Compound, Symmetry, Functional, Remark, Result, lab value
monoclinic TbLaTl₂Se₄, P2/m, DFT-HSE06, 4f levels left out, theoretical smallest valence-to-conduction band separation at the same k-point 1.97 eV; theoretical band gap in the presence of spin-orbit coupling 1.74 eV; theoretical smallest direct gap including spin–orbit coupling (SOC) 1.96 eV, -
CsGaSe3, P21/c, DFT-HSE06, -, theoretical smallest valence-to-conduction band separation at the same k-point 2.80 eV; theoretical band gap in the presence of spin-orbit coupling 2.72 eV, "band gap 2.17 eV (monoclinic, one-dimensional chains with diselenide units, powder, UV/vis diffuse reflectance)"
K3TlBi2S6, C2/m, r²SCAN+rVV10, -, theoretical smallest valence-to-conduction band separation at the same k-point 1.59 eV; theoretical band gap in the presence of spin-orbit coupling 1.35 eV, -
trigonal KCs₂Cl₃, P-3m1, DFT-HSE06, -, theoretical smallest valence-to-conduction band separation at the same k-point 6.29 eV; theoretical band gap in the presence of spin-orbit coupling 6.26 eV, -
Li2CdP4O12, Pnma, DFT-HSE06, -, theoretical smallest valence-to-conduction band separation at the same k-point 6.73 eV; theoretical band gap in the presence of spin-orbit coupling 6.73 eV, -
monoclinic Ag₂BaSiTe₂Se₂, C2, DFT-HSE06, -, theoretical smallest valence-to-conduction band separation at the same k-point 0.81 eV; theoretical band gap in the presence of spin-orbit coupling 0.82 eV; theoretical smallest direct gap including spin–orbit coupling (SOC) 0.82 eV, -
tetragonal SnCdTl₂S₄, I-42m, DFT-HSE06, -, theoretical smallest valence-to-conduction band separation at the same k-point 1.44 eV; theoretical band gap in the presence of spin-orbit coupling 1.22 eV; theoretical smallest direct gap including spin–orbit coupling (SOC) 1.22 eV, -
orthorhombic Al₃YCaO₇, Cmm2, DFT-r2SCAN, -, theoretical smallest valence-to-conduction band separation at the same k-point 5.12 eV, -